Simulation summary

Formula	Symmetry	System	Theory	Remark	Result	measured
PtNiF6	R-3	-	r2SCAN+U	-	formation energy -1.86 eV/atom	-
MgTi4N5	C2/m	-	r²SCAN	-	magnetic moment 0.00 μB/atom	-
Mg5Se4S	Immm	(103) facet	r²SCAN	-	surface energy 0.51 J/m2	-
RhNi4	I4/mmm	-	r²SCAN	-	density 9.90 g/cm³; energy above competing phases 30 meV/atom; cohesive energy 4.78 eV/atom; states at Fermi level 1.11 per eV per atom	-
Ti2AlN	P63/mmc	-	r²SCAN	-	shear modulus 130 GPa; Young's modulus 311 GPa	shear modulus 112 GPa (ultrasonic pulse echo), Young's modulus 277 GPa (ultrasonic pulse echo)
SnCu2Te2S	Cmc2_1	(310) facet	r²SCAN	-	surface energy 0.28 J/m2	-
Zr2Si	I4/mcm	-	r²SCAN	-	formation energy -0.83 eV/atom	formation enthalpy -210 kJ/mol (298 K)
SnTi2O6	P4_2/mnm	(110) facet	r2SCAN+U+rVV10	-	surface energy 1.05 J/m2	-
Bi4Hg3Sb2	P-1	(010) facet	r2SCAN+rVV10	perhaps lowered by a distortion	surface energy 0.40 J/m2	-
FeNbB2	Pnma	-	r²SCAN	-	density 7.22 g/cm³; energy above competing phases 11 meV/atom; cohesive energy 6.45 eV/atom; states at Fermi level 0.21 per eV per atom	-
Ti2CrO5	P-1	-	r2SCAN+DMFT at 600 K, paramagnetic	-	largest instantaneous local moment along one axis by DMFT 3.02 μB; paramagnet's largest lasting local moment along one axis by DMFT 2.89 μB; gap of the paramagnet by DMFT 1.38 eV	-
Ag3(SeO4)F	P-43m	(110) surface	r²SCAN	-	ionization potential 6.36 eV	-